DFT results

Task: estimate the GGA-PBEsol result for In3GaP4 in Amm2 (C2 order).
Answer: enthalpy of formation -0.23 eV atom⁻¹

Q: What does r2SCAN meta-GGA give for GeSi7 in C2/m, No. 12?
A: The distance from germanium to the closest atom in its first coordination shell is 2.386 angstrom and the maximum first-shell Ge–neighbour separation r_max is 2.398 angstrom.

Q: What does GGA-PBE give for LaH3 in Fm-3m, No. 225 (uniaxial strain ε = +1% along [110])?
A: The cell volume per atom is 10.8 Å³/atom.

Task: estimate the GGA-PBE result for In2AgSn in P-3m1 (remark: doubtful).
Answer: average Fermi velocity 9.501 10⁵ m/s

Q: What does GGA-PBEsol give for Co4GeSi3 in R3, No. 146 (ε_biax = +1% in the (0001) plane)?
A: The E(ε) − E(0) is 2.636 meV atom⁻¹ and the average in-plane stress (tensile positive) is 4.016 GPa.

Q: What does GGA-PBEsol give for HfTiO4 in C2/m?
A: The enthalpy of formation is -3.29 eV atom⁻¹.
In the lab, HfTiO4 (orthorhombic alpha-PbO2 type, disordered, Pbcn) shows a formation enthalpy of -2034 kJ/mol (powder, 298 K, oxide-melt solution calorimetry with tabulated oxide enthalpies).

Task: estimate the GGA-PBE result for GaScAl2O6 in R3, No. 146 ((11-20) biaxial strain, ε_∥ = +1.6%, ε_⊥ = 0).
Answer: CBM effective mass 0.41 m0

Q: What does PBE0@PBE give for Mg2CdZn3O6 in Pmmm?
A: The calculated electronic band gap is 3.29 eV.

Q: What does r2SCAN meta-GGA give for CaZrO3 in I4/mcm, No. 140 (remark: doubtful: it includes the strain energy of another functional's geometry)?
A: The ΔE (vs. Pm-3m phase) is -121.1 meV atom⁻¹.

Q: What does HSE06@PBE give for InAlO3 in R32, No. 155?
A: The calculated electronic band gap is 4.17 eV.

Task: estimate the PBE+D3(BJ) result for WMoS4 in P-3m1, No. 164.
Answer: cell volume per atom 17.3 Å³/atom

Task: estimate the MACE-MPA-0+D3(BJ) (machine-learned potential) result for Sn4S5Se3 in Pm, No. 6 (ordering with Pm symmetry, 50% of pairs unlike).
Answer: enthalpy of formation -0.50 eV atom⁻¹

Q: What does r2SCAN meta-GGA give for HfB2 in P6/mmm, No. 191 (constrained to the TiB2 lattice)?
A: The K_0 is 445 GPa.
When unstrained HfB2 (P6/mmm) is measured, the bulk modulus is 222 GPa.

Q: What does GGA-PBE give for V2CN in P4/mmm (-2.4% biaxial strain in the (110) plane) (remark: without LO-TO splitting)?
A: The top zone-centre optical mode is 664 cm-1.

Task: estimate the GGA-PBEsol result for fluorite-type LuH2 in Fm-3m (-1% biaxial strain in the (111) plane).
Answer: cell volume per atom 10.0 Å³/atom
In experiments on unstrained LuH2 (Fm-3m), the volume is 10.62 Å³/atom (diffraction).

Task: estimate the PET-MAD-S 1.6 (machine-learned potential) result for Hg4SSe2Te in P3m1, No. 156.
Answer: enthalpy of formation -0.22 eV atom⁻¹

Task: estimate the r2SCAN meta-GGA result for a sheet of Bi2Te3.
Answer: EA 4.40 eV

Task: estimate the PET-OMAD-S (machine-learned potential) result for IrNiSi2 in Pmn21 (+3% biaxial strain in the (001) plane).
Answer: cell volume per atom 13.4 Å³/atom

Task: estimate the LAK result for CaSrTi2O6 in P4mm (remark: doubtful: it includes the strain energy of another functional's geometry).
Answer: enthalpy of formation -3.47 eV atom⁻¹

Task: estimate the GGA-PBEsol result for Ag2MgC2O6 in R-3, No. 148.
Answer: calculated electronic band gap 1.31 eV

Q: What does DFT-LDA give for α-Hf (external pressure of 4.5 GPa)?
A: The density of states N(E) averaged over approximately E_F ± 0.2 eV is 0.808 states/eV per atom, the average Fermi velocity is 3.392 10⁵ m/s, the ħω_p (directional average) is 4.342 eV, the ħω_p,ab is 4.233 eV, the Drude plasma frequency for light polarized along c is 4.552 eV and the ρ_0λ averaged over transport directions is 13.21 10⁻¹⁶ Ω m².

Task: estimate the GGA-PBEsol result for ScLuTa2O8 in P2, No. 3 (uniaxial strain ε = -1.5% along [001]).
Answer: calculated electronic band gap 3.96 eV

Q: What does GGA-PBEsol give for Ag2SbPS4 in C2/m?
A: The enthalpy of formation is -0.07 eV atom⁻¹.

Task: estimate the optB88-vdW result for InNbCS in R3m (remark: doubtful: it includes the strain energy of another functional's geometry).
Answer: enthalpy of formation -0.32 eV atom⁻¹